DFT-PBEsol predicts that ordered AgBr₀.₂₅Cl₀.₇₅ (Pm3̄m) (remark: doubtful: it includes the strain energy of another functional's geometry) has a formation enthalpy of -0.39 eV atom⁻¹. DFT-PBEsol predicts that Ta3N5 (Cmcm) has a formation enthalpy of -1.18 eV atom⁻¹. When it is measured, the formation enthalpy is -849.8 kJ/mol, or -1.101 eV/atom (powder, high-temperature oxide melt drop solution calorimetry). revPBE+D3 gives ordered BeCd₀.₅Zn₀.₅Se₂ (Cm) a formation enthalpy of -0.62 eV atom⁻¹. DFT (LDA) gives a free-standing 2D crystal of ordered Sb₂Te₁.₅S₁.₅ a formation enthalpy of -0.10 eV atom⁻¹. LAK gives Lu₄ScGaAl₂O₁₂ (R3) (remark: doubtful: it includes the strain energy of another functional's geometry) a formation enthalpy of -3.50 eV atom⁻¹. MACE-MPA-0+D3(BJ) (machine-learned potential) predicts that RbNaS₃ (Cmc2₁) has a formation enthalpy of -0.87 eV atom⁻¹. DFT-r2SCAN predicts that MoPt2-type VPt₂ (remark: doubtful: it includes the strain energy of another functional's geometry) has a formation enthalpy of -0.60 eV atom⁻¹. Experiment gives it a formation enthalpy of -111.6 kJ/mol (direct synthesis calorimetry at 1473 K). vdW-DF-cx predicts that Sc2S3 (C2/m) (remark: doubtful: it includes the strain energy of another functional's geometry) has a formation enthalpy of -2.22 eV atom⁻¹. In experiments on Sc2S3 (Fddd), the formation enthalpy is -1171.5 kJ/mol (298 K). MACE-MPA-0 (machine-learned potential) gives Ti₄C₃N (R3̄m) a formation enthalpy of -1.12 eV atom⁻¹. DFT (LDA) gives chalcopyrite-type ZnSiP₂ a formation enthalpy of -0.33 eV atom⁻¹. When ZnSiP2 (I-42d) is measured, the formation enthalpy is -123.9 kJ/mol. DFT-PBEsol gives WCoSi (Pnma) a formation enthalpy of -0.45 eV atom⁻¹. PBE+D3(BJ) predicts that a free-standing 2D crystal of ordered SnSe₁.₂₅S₀.₇₅ (Cm) (1 monolayer) has a formation enthalpy of -0.33 eV atom⁻¹. PET-MAD-S 1.6 (machine-learned potential) predicts that Zn4Se2STe (Pmm2) has a formation enthalpy of -0.82 eV atom⁻¹. SevenNet-0 (machine-learned potential) predicts that CdZnSn2O6 (R3) has a formation enthalpy of -1.50 eV atom⁻¹. DFT-r2SCAN predicts that ordered Mo₀.₅W₀.₅VO₄ (P1) has a formation enthalpy of -2.37 eV atom⁻¹. DFT-PBE predicts that ordered Mg₀.₅Zn₀.₅In₀.₅Al₁.₅O₄ (Cm) has a formation enthalpy of -2.41 eV atom⁻¹. PBE+D3 predicts that ordered Sn₀.₂₅Si₀.₂₅Ge₀.₅ (Fmm2) (remark: doubtful: it includes the strain energy of another functional's geometry) has a formation enthalpy of 0.18 eV atom⁻¹. PBE+D3(BJ) gives PdTaNbSe₆ (Cm) a formation enthalpy of -0.68 eV atom⁻¹. MACE-MPA-0 (machine-learned potential) predicts that HfSn₂Se₆ (C2/m) (remark: doubtful: it includes the strain energy of another functional's geometry) has a formation enthalpy of -0.64 eV atom⁻¹. DFT-PBEsol gives chalcopyrite LiGaSe₂ a formation enthalpy of -0.88 eV atom⁻¹. PW91 gives HfCoB (P6̄2m) (remark: doubtful: it includes the strain energy of another functional's geometry) a formation enthalpy of -0.65 eV atom⁻¹. DFT-r2SCAN predicts that Ag₂S (P4₃2₁2) has a formation enthalpy of -0.12 eV atom⁻¹. Experiment gives Ag2S (α) a formation enthalpy of -33 kJ/mol, or -0.114 eV/atom (298.15 K). PET-OMat-S (machine-learned potential) predicts that base-centered orthorhombic (BCO) NiTi has a formation enthalpy of -0.40 eV atom⁻¹. Experiment gives NiTi (phase not stated) a formation enthalpy of -15.9 kcal/mol (298 K). PBE+D3(BJ) predicts that ordered W₀.₅Mo₀.₅SeTe (Pmn2₁) has a formation enthalpy of -0.32 eV atom⁻¹. DFT-PBE predicts that delta′-Ti2N (I41/amd) has a formation enthalpy of -1.37 eV atom⁻¹. Experimentally, Ti2N (P42/mnm) has a formation enthalpy of -397.4 kJ/mol (handbook value quoted as experimental). DFT-PBEsol predicts that a free-standing 2D crystal of ordered Mg₀.₅Cd₀.₅I₀.₅Cl₁.₅ has a formation enthalpy of -1.39 eV atom⁻¹. RPBE gives GaAlO3 (R3c) (remark: doubtful: it includes the strain energy of another functional's geometry) a formation enthalpy of -2.15 eV atom⁻¹. SevenNet-0 (machine-learned potential) predicts that Ba2TiPbO6 (P4mm) has a formation enthalpy of -2.43 eV atom⁻¹. DFT-PBEsol predicts that Sn2GeSi3N8 (Pm) has a formation enthalpy of -0.41 eV atom⁻¹. DFT-PBEsol predicts that HfSiC₂ (P3m1) has a formation enthalpy of -0.06 eV atom⁻¹. PET-OMat-S (machine-learned potential) predicts that ordered Ga₀.₂₅Al₀.₇₅Sb (R3m) has a formation enthalpy of -0.15 eV atom⁻¹. revPBE gives ScInGa2Al4O12 (Pm) (remark: doubtful: it includes the strain energy of another functional's geometry) a formation enthalpy of -2.28 eV atom⁻¹.